Computed values

| formula | symmetry | case | expt. | theory | computed lowest direct band-gap energy E_dir [eV] |
|---|---|---|---|---|---|
| In2AsSb | Aem2, orthorhombic | - | InAs0.50Sb0.50 (alloy, zinc blende, F-43m): band gap = 0.11 eV (film, 5 K, magneto-infrared transmission) | HSE06 | 0.189 |
| C6H6N2O4S | Cc, monoclinic | 3 GPa | - | r2SCAN+D3(BJ) | 2.672 |
| BiSbO2Se | Cmmm | -0.75% biaxial strain in the (001) plane | - | GW (G0W0@HSE06) | 1.677 |
| B20 iron monosilicide | - | - | smallest direct gap = 0.07 eV (cubic FeSi (B20), single crystal, 7 K, spectroscopic ellipsometry) | HSE06 | 1.525 |